First-principles data

At the GGA-PBE level, Sr4SbNbS8 (C2/m) shows a volume per atom of 26.6 Å³ per atom.

According to LDA, hexagonal WZrS$_{2}$Te$_{2}$ (P$\bar{6}$m2, hexagonal) has a volume per atom of 21.3 Å³ per atom.

At the MACE-MPA-0 (machine-learned potential) level, tetragonal Hf$_{2}$ZrTiO$_{8}$ (P$\bar{4}$m2, tetragonal) shows a volume per atom of 11.1 Å³ per atom.

According to GGA-PBE, SnSiO4 (Cmmm) (-0.8% biaxial strain in the (100) plane) has a volume per atom of 10.1 Å³ per atom.

At the GGA-PBEsol level, ZrSi (Fm-3m) shows a volume per atom of 19.1 Å³ per atom. In experiments on ZrSi (Cmcm), the volume is 17.49 Å³/atom (diffraction).

According to r²SCAN, tetragonal NaZnAs (P4/nmm, tetragonal) has a volume per atom of 20.2 Å³ per atom.

According to GGA-PBE, tetragonal copper indium telluride (I$\bar{4}$2d, tetragonal) (+0.75% isotropic strain within the (110) plane) has a volume per atom of 31.6 Å³ per atom. As measured, unstrained CuInTe2 (I-42d) has a volume of 29.33 Å³/atom (diffraction).

According to r²SCAN, double perovskite Ba2FeMoO6 (Fm-3m) has a volume per atom of 13.1 Å³ per atom. Measurements on it find a volume of 13.13 Å³/atom (diffraction).

At the GFN1-xTB (tight binding) level, NaCl-type silver iodide shows a volume per atom of 28.9 Å³ per atom. Measurements on AgI (P6mm) find a volume of 34.45 Å³/atom (diffraction).

According to PET-OMAD-S (machine-learned potential), cubic nickel selenide (Fm$\bar{3}$m, cubic) has a volume per atom of 14.7 Å³ per atom. In the lab, NiSe (P63/mmc) shows a volume of 15.51 Å³/atom (diffraction).

At the RPBE level, ReO3 (P6322) shows a volume per atom of 12.0 Å³ per atom. Measurements on ReO3 (Pm-3m) find a volume of 13.02 Å³/atom (diffraction).

At the r2SCAN+D3(BJ) level, rhombohedral sodium bismuth sulfide (R$\bar{3}$m, rhombohedral) (+1.6% isotropic strain within the (0001) plane) shows a volume per atom of 23.8 Å³ per atom.

According to GGA-PBE, Hf3NbN4 (R-3m) has a volume per atom of 11.5 Å³ per atom.

According to GFN1-xTB (tight binding), Ti (Fm-3m) has a volume per atom of 18.4 Å³ per atom. Experiment gives Ti (P63/mmc) a volume of 17.64 Å³/atom (diffraction).

According to GGA-PBE, monoclinic zirconium titanate (P2$_{1}$/m, monoclinic) has a volume per atom of 11.2 Å³ per atom.

At the PET-OMAD-S (machine-learned potential) level, tetragonal titanium hydride (+1.6% isotropic strain within the (001) plane) shows a volume per atom of 7.0 Å³ per atom. Experiment gives unstrained TiH2 (I4/mmm) a volume of 7.25 Å³/atom (diffraction).

At the EAM (force field) level, tetragonal Cu$_{3}$Al (P4/mmm, tetragonal) (uniaxial strain ∥ [001]: -3%) shows a volume per atom of 11.9 Å³ per atom.

According to CHGNet 0.3.0 (machine-learned potential), 4H-zinc sulfide has a volume per atom of 20.2 Å³ per atom. Experiment gives ZnS (P63mc) a volume of 19.81 Å³/atom (4-layer polytype, diffraction).

At the SevenNet-l3i5 (machine-learned potential) level, BNbO4 (I41/amd) shows a volume per atom of 9.2 Å³ per atom. In the lab, BNbO4 (I41/amd) shows a volume of 8.81 Å³/atom (diffraction).

According to revPBE, B2 YRh (Pm$\bar{3}$m, cubic) (uniaxial strain ∥ [001]: -1.5%) has a volume per atom of 20.5 Å³ per atom. Experiment gives unstrained YRh (Pm-3m) a volume of 19.77 Å³/atom (diffraction).

At the optB88-vdW level, 3R-MoSSe (R3m) shows a volume per atom of 19.8 Å³ per atom.

At the LDA level, trigonal GaAlNP (P3m1, trigonal) (uniaxial strain ∥ [11$\bar{2}$0]: +1.2%) shows a volume per atom of 15.2 Å³ per atom.

At the GGA-PBE level, hexagonal Li$_{2}$PbSi (P6$_{3}$/mmc, hexagonal) (at 2 GPa) shows a volume per atom of 21.2 Å³ per atom.

At the PBE+D3(BJ) level, orthorhombic AlB$_{3}$P$_{4}$ (Imm2, orthorhombic) shows a volume per atom of 16.8 Å³ per atom.

At the GFN1-xTB (tight binding) level, orthorhombic ZrTi$_{3}$N$_{4}$ (Cmmm, orthorhombic) shows a volume per atom of 9.3 Å³ per atom.

At the MACE-MPA-0 (machine-learned potential) level, monoclinic HgZnGaSb$_{2}$ (P2/m, monoclinic) shows a volume per atom of 27.3 Å³ per atom.

At the LDA level, GaAlAsSb (R3m) (+2.4% biaxial strain in the (0001) plane) shows a volume per atom of 26.1 Å³ per atom.

According to GGA-PBE, orthorhombic Sr$_{2}$ZrHfO$_{6}$ (Pmm2, orthorhombic) has a volume per atom of 14.5 Å³ per atom.

According to GGA-PBEsol, MgZn5S6 (P3m1) has a volume per atom of 19.7 Å³ per atom.

According to GGA-PBE, orthorhombic tridymite (silica) (C222$_{1}$, orthorhombic) (uniaxial strain ∥ [100]: -0.5%) has a volume per atom of 15.6 Å³ per atom. Experiment gives unstrained SiO2 (C2221) a volume of 15.08 Å³/atom (diffraction).

According to GGA-PBEsol, orthorhombic In$_{6}$PNAs$_{4}$ (Pmm2, orthorhombic) (-2.4% isotropic strain within the (001) plane) has a volume per atom of 24.7 Å³ per atom.

According to LDA, rhombohedral Nb$_{3}$V$_{3}$As$_{2}$ (R32, rhombohedral) has a volume per atom of 14.4 Å³ per atom.